GaAl$_{4}$Sb$_{5}$(100) surface in I-4m2, No. 119, thickness t = 8.7 Å; HSE; computed minimum direct band gap 1.566 eV; vs expt.: Al0.8Ga0.2Sb (alloy, F-43m): band gap 1.49 eV (300 K, cast ingot, p-type 8.6e17 to 2.8e18 cm-3, optical)
zirconium trisulphide in P2$_{1}$/m, No. 11, substitutional Mg on the Zr site (Mg$_\text{Zr}$), on 1 of 8 sublattice sites; DFT-LDA; total spin moment per cell 2 Bohr magnetons; highest spin magnetic moment among all atomic sites 0.428 Bohr magnetons
Au$_{2}$Cu$_{2}$Sn(100) surface in P4/mbm, No. 127, thickness t = 10.4 Å; r²SCAN; N(E) within ~0.2 eV of E$_{F}$ 0.300 states/eV per atom
Cs3TlGa2O6 in C2/m; GGA-PBEsol; G$_{Hill}$ 34.57 GPa; VRH-averaged elastic modulus E 92.82 GPa; maximum phonon frequency at Γ (simulation cell) 476.3 cm^-1; mixing enthalpy with respect to R-3m CsTlO$_{2}$ and R-3m CsGaO$_{2}$ 12.61 meV per atom; ν$_{H}$ 0.343; aggregate compressional wave velocity V$_{P}$ 4.406 km/s
Ge$_{2}$Si$_{7}$C(11-20) surface in R3m, No. 160, thickness t = 5.6 Å; r²SCAN; mean nearest-neighbor separation 2.216 Å; slab thickness between the outermost nuclei 4.604 Å; closest atom–atom distance 1.623 Å
Pd$_{12}$AgSn$_{3}$ in P4/mmm, No. 123, substitutional Bi on the Sn site (Bi$_\text{Sn}$) (site 1 of 2), on 1 of 6 sublattice sites; GGA-PBEsol; N(E) within ~0.4 eV of E$_{F}$ 0.681 states/eV per atom
YAgS$_{2}$(110) surface in C2/m, No. 12, thickness t = 11.5 Å; DFT-LDA; electron affinity χ 3.6 eV
YZr2Zn9 in C2/m; GAM; N(E) within ~0.4 eV of E$_{F}$ 0.667 states/eV per atom
tantalum disilicide in P3$_{2}$12, No. 153, neutral Ta monovacancy (V$_\text{Ta}$), simulation box of 27 atoms; r²SCAN; mean outward NN displacement Δr around the defect -0.076 Å; maximum displacement of a host atom from its unrelaxed position 0.172 Å
hexagonal cobaltous sulfide; r²SCAN; cell volume per atom 12 Å^3/atom; vs expt.: volume 12.66 Å³/atom (diffraction)
IrIn$_{3}$ in Cmcm, No. 63; r²SCAN; lattice parameter a 3.999 Å; unit-cell parameter b 9.610 Å; c 8.707 Å
LiUN$_{2}$(001) surface in I4$_{1}$/amd, No. 141, thickness t = 16.5 Å; PBEsol+SOC (remark: doubtful); vacuum work function 1.9 eV
Y6GeTe3Se2 in C2/m, (010) surface, 6.2 Å film; GGA-PBEsol; N(E) within ~0.2 eV of E$_{F}$ 0.483 states/eV per atom
CrMn$_{2}$Si(110) surface in Fm-3m, No. 225, thickness t = 3.9 Å; DFT-LDA (remark: doubtful); computed energy gap 0.0 eV
LaAuGa$_{2}$ in R-3m, No. 166, substitutional In on the Ga site (In$_\text{Ga}$), on 1 of 16 sublattice sites; optB86b-vdW (remark: doubtful: it includes the strain energy of another functional's geometry); energy of substitution 0.5 eV
epsilon-iron monosilicide in P2$_{1}$3, No. 198, substitutional In on the Fe site (In$_\text{Fe}$), on 1 of 16 sublattice sites; GGA-PBEsol (remark: doubtful: the moment doesn't fit the electron count, so bands are partly filled on this k-mesh); total spin moment per cell 1.579 Bohr magnetons; highest spin magnetic moment among all atomic sites 0.284 Bohr magnetons